First-principles data

SnSi7C8 [Cm, No. 8] / mBJ / hole mass (harmonic mean over directions): 0.714 m_e
Ni3AgCu2Ge2 [Pmm2, No. 25] / PBE / energy of formation: -0.03 eV/atom
Hf3W3Sb2 [R32, No. 155] / PBE / density of states within about 0.2 eV of the Fermi level: 0.438 states/eV per atom
PtPd2 [Fmmm, No. 69] / LDA (VWN) (remark: doubtful) / density of states within about 0.4 eV of the Fermi level: 1.626 states/eV per atom
CdSnS2 [P4mm, No. 99], at 1 GPa / RPBE / density of states within about 0.2 eV of the Fermi level: 0.143 states/eV per atom
TaVO5 [P21/m, No. 11], biaxially strained by +2% in the (100) plane / PET-OMAD-S (machine-learned potential) / energy relative to the unstrained cell: 13.32 meV/atom / mean in-plane stress, positive in tension: 8.220 GPa
ScAlO3 [R32, No. 155], biaxially strained by +1.5% in the (10-10) plane / PET-OMAD-S (machine-learned potential) / energy relative to the unstrained cell: 4.968 meV/atom / mean in-plane stress, positive in tension: 5.190 GPa
hexagonal ZnS / SCAN / calculated smallest direct gap: 2.708 eV; vs experiment: band gap = 3.91 eV (2H, 2 K, gap at Gamma)
LaLuAl2O6 [R32], -1% uniaxial strain along [0001] / PBEsol / lattice constant a: 5.307 Å / lattice constant c: 12.70 Å / density: 7.463 g/cm³ / mean distance to the nearest neighbour: 1.974 Å / shortest distance from Lu to its first shell of neighbours: 2.229 Å / longest distance from Lu to its first shell of neighbours: 2.229 Å
HfSnO4 [Cmmm, No. 65] / PBE / mean electron mass: 0.33 m_e
MgB2TiO6 [R-3, No. 148] / PBEsol (remark: doubtful) / mean electron mass: 4.00 m_e
Os2AgZn4Ga [R-3m, No. 166] / PET-MAD-S 1.6 (machine-learned potential) / elastic constant C11: 236.4 GPa / elastic constant C12: 151.9 GPa / elastic constant C13: 112.5 GPa / elastic constant C33: 273.5 GPa / elastic constant C44: 2.62 GPa
Mg2SiO4 [Fd-3m] / PBEsol / energy of formation: -2.88 eV/atom; vs experiment: formation enthalpy = -2133 kJ/mol, or -3.1584 eV/atom (γ, 298 K)
CsO3Cl [P21/m, No. 11] / PBEsol / lowest optical phonon at the zone centre (negative if imaginary): 28.85 cm⁻¹ / mean electronic relative permittivity: 2.318 / long-wavelength refractive index (mean over directions): 1.522; vs experiment: CsO3Cl (R3m): refractive index = 1.508 (powder, at 589 nm, along c, grain immersion in white light)
YSc2InN4 [P4mm] / PBE / hole mass (harmonic mean over directions): 0.391 m_e / shear modulus (Hill average): 110.7 GPa / Young's modulus (Hill average): 271.8 GPa / elastic constant C11: 345.3 GPa / elastic constant C12: 65.58 GPa
PbSnSSe [Pm, No. 6], biaxially strained by -1% in the (001) plane / rev-vdW-DF2 / hole mass (harmonic mean over directions): 0.358 m_e / energy relative to the unstrained cell: 1.544 meV/atom / mean in-plane stress, positive in tension: -0.895 GPa
SnGe7 [I-42m] / MACE-MPA-0 (machine-learned potential) / energy of formation: 0.02 eV/atom
Mg3NH3 [Pm-3m] / PBEsol (remark: without LO-TO splitting) / top optical phonon: 1035 cm-1
CuSbSe2 [P3m1, No. 156] / PBE / volume: 26.6 Å³/atom
ZrSn3Se8 [P-3m1, No. 164], biaxially strained by +1.5% in the (0001) plane / LDA (remark: doubtful: the gap is so narrow that the bands may be crossed or inverted) / calculated smallest direct gap: 0.383 eV
Cs2TlBiBr6 [Fm-3m, No. 225] / PBE / energy of formation: -1.32 eV/atom
InAlP2 [P-4m2, No. 115], uniaxial strain ∥ [001]: +0.8% / GFN1-xTB (tight binding) / energy relative to the unstrained cell: 0.245 meV/atom / uniaxial stress, positive in tension: 0.413 GPa
MnAl2B6 [C2/m, No. 12] / MACE-MPA-0 (machine-learned potential) / shear modulus (Hill average): 110.5 GPa / Young's modulus (Hill average): 288.3 GPa
MgInGe [F-43m, No. 216] / PBE / lowest optical phonon at the zone centre (negative if imaginary): 114.2 cm⁻¹